Simulation summary

1. Rb₂In₂(Te₄O₁₀)(TeO₃)₂ in P1̄: B3LYP calculated band gap 4.70 eV
2. B3 beryllium sulfide: r²SCAN+D4 calculated band gap 3.57 eV [experiment: band gap 5.5 eV]
3. defect chalcopyrite zinc gallium selenide, based on the r2SCAN crystal structure: CAM-B3LYP calculated band gap 4.98 eV [experiment: band gap 2.2 eV (defect chalcopyrite, 298 K, approximate)]
4. ceria (CeO2) in Fm-3m: hybrid DFT (HSE06) calculated band gap 3.63 eV [experiment: band gap 3.2 eV (bulk)]
5. potassium lead chloride in P2₁/c, cell and ions relaxed in r2SCAN+rVV10: G₀W₀@r²SCAN (remark: it relaxed far from the starting structure) calculated band gap 5.63 eV [experiment: band gap 4.79 eV (monoclinic)]
6. half-Heusler TiPtSn in F-43m: r²SCAN+rVV10 calculated band gap 0.99 eV
7. La2ZrS5 in Pnma: r²SCAN+rVV10 calculated band gap 1.40 eV
8. ZrGeTe₄ in Cmc2₁, cell and ions relaxed in r2SCAN+rVV10: HISS calculated band gap 0.94 eV [experiment: optical gap 0.5 eV (roughly, an indirect gap, at room temperature, from a Tauc plot, on bulk flakes)]
9. GaNb₄S₈ in F4̄3m: hybrid DFT (HSE06) calculated band gap 0.00 eV [experiment: band gap 0.13 eV (cubic lacunar spinel, single crystal, 300 K, infrared reflectivity)]
10. triclinic ruthenium tetraphosphide, based on the r2SCAN crystal structure: G₀W₀@r²SCAN, plus r²SCAN's shift by spin-orbit coupling calculated band gap 1.63 eV [experiment: band gap 0.64 eV (h, triclinic, powder, 400 to 550 K, thermal gap, twice the resistivity activation energy, resistivity vs temperature)]
11. barium manganite in P6₃mc, structure optimized with r2SCAN+U: G₀W₀@HSE06 with spin-orbit coupling calculated band gap 4.62 eV
12. NaYbP₂S₆ in P1̄: r²SCAN+rVV10 calculated band gap 0.00 eV